| Crystal | Symmetry | System | Theory | Remark | Result | observed |
|---|---|---|---|---|---|---|
| C4F4S3 | P-1 | - | r²SCAN+D3(BJ) | - | lowest zone-center optical phonon frequency (negative if imaginary) 36.54 1/cm | - |
| Co4Ag | R-3m | cell parameters taken from Co4Cu | r2SCAN | - | near-Fermi-level density of states (DOS, window half-width ≈ 0.2 eV) 0.637 states/eV per atom; spin polarization near E_F -62.11 %; maximum spin magnetic moment on a single atom 1.887 μ_B | - |
| V2WN3 | P3 | biaxial ε_∥ = -1%, (0001) plane | r2SCAN | - | lattice parameter along the a axis 4.938 Å; lattice constant c 5.488 Å; crystal density 9.390 g/cm^3; mean distance to the closest neighbouring atom 1.961 Å; minimum first-shell coordination distance d_min of V 1.891 Å; longest V–neighbour distance in the first coordination sphere 2.062 Å | - |
| Hf2SnS3Se3 | P3m1 | - | rev-vdW-DF2 | - | atomic volume 23.7 A^3/atom | - |
| TiCuSiP | P4/nmm | - | MACE-MPA-0 (machine-learned potential) | - | ΔE_f -0.56 eV per atom | - |
| rhodium monogermanide (RhGe) | F-43m | - | r²SCAN+rVV10 | doubtful: it includes the strain energy of another functional's geometry | energy per atom referenced to the Pnma structure 585.2 meV atom⁻¹ | - |
| Zn2Hg2STe3 | P3m1 | - | Stillinger-Weber (force field) | - | compression modulus 51 GPa | - |
| Ag2CuIn | P3m1 | at a pressure of 4 GPa | r2SCAN | - | lattice parameter along the a axis 2.939 Å; lattice constant c 8.976 Å; crystal density 9.750 g/cm^3; mean distance to the closest neighbouring atom 2.734 Å; minimum first-shell coordination distance d_min of In 2.744 Å; longest In–neighbour distance in the first coordination sphere 2.983 Å | - |
| RbLiCuAs | P2_1/m | - | DSH | - | calculated direct gap E_g,dir 2.224 eV | - |
| KN3 | R-3m | - | rSCAN | doubtful: it includes the strain energy of another functional's geometry | ΔE_f -0.16 eV per atom | KN3 (I4/mcm): formation enthalpy -1.7 kJ/mol (298 K, tabulated standard enthalpy of formation) |
| C16H4F6P2Se2 | P-1 | - | HSE06+D3(BJ) | - | lowest zone-center optical phonon frequency (negative if imaginary) 29.24 1/cm | - |
| MgPb2SnS4 | C2/m | - | r2SCAN | - | lowest zone-center optical phonon frequency (negative if imaginary) 48.96 1/cm | - |
| vacancy-ordered double perovskite cesium hexabromotellurate | - | +1.5% strain along the [001] axis, no transverse cell relaxation | AM05 | - | calculated direct gap E_g,dir 2.409 eV | - |
| Gd3SnS | Pm-3m | - | HSE06 | - | near-Fermi-level density of states (DOS, window half-width ≈ 0.2 eV) 0.592 states/eV per atom; spin polarization near E_F 40.58 %; maximum spin magnetic moment on a single atom 7.064 μ_B | - |
| Cs2AuRhF6 | Fm-3m | - | PBEsol+DMFT | - | largest lasting magnetic moment of any d shell in the paramagnetic regime 0.000 μ_B; maximum instantaneous local moment of a d shell 0.817 μ_B | - |
| Y2CoNi4Si3 | P-4m2 | - | PET-OMat-S (machine-learned potential) | - | lowest zone-center optical phonon frequency (negative if imaginary) 91.93 1/cm | - |
| Mg2NiGa3 | R-3m | - | r2SCAN | - | near-Fermi-level density of states (DOS, window half-width ≈ 0.4 eV) 0.332 states/eV per atom | - |
| caesium lead iodide (CsPbI3) | Cmcm | - | LAK | - | ΔE_f -1.40 eV per atom | CsPbI3 (Pnma): formation enthalpy -538.9 kJ/mol (solution calorimetry in DMSO) |
| V4ZrS10 | P-3m1 | biaxial ε_∥ = -3%, (0001) plane | rev-vdW-DF2 | - | atomic volume 17.1 A^3/atom | - |
| IrAlO4 | I4_1md | uniaxial [110] strain of -1% | r2SCAN | - | average transverse strain 0.376 % | - |
| Li2MnBr5 | Cm | - | PBEsol+DMFT | - | largest lasting magnetic moment of any d shell in the paramagnetic regime 4.142 μ_B; maximum instantaneous local moment of a d shell 4.234 μ_B | - |
| MnCr2PbSe6 | R3 | - | rSCAN | - | near-Fermi-level density of states (DOS, window half-width ≈ 0.2 eV) 0.301 states/eV per atom; spin polarization near E_F 77.81 %; maximum spin magnetic moment on a single atom 3.799 μ_B | - |
| ScTaS4 | P2/m | +2.4% biaxial (100) strain at constant perpendicular cell length | HSE06+D3 | - | mean distance to the closest neighbouring atom 2.463 Å; minimum first-shell coordination distance d_min of Ta 2.420 Å; longest Ta–neighbour distance in the first coordination sphere 2.481 Å | - |
| V2Ru | P-3m1 | - | r2SCAN | - | c33 379.0 GPa; c44 142.2 GPa; Poisson's ratio ν_H in the Hill approximation 0.302; longitudinal wave speed c_L in a polycrystal 6.920 km/s; transverse acoustic velocity v_T in polycrystalline form 3.683 km/s; Debye temperature (elastic) 518.6 K | - |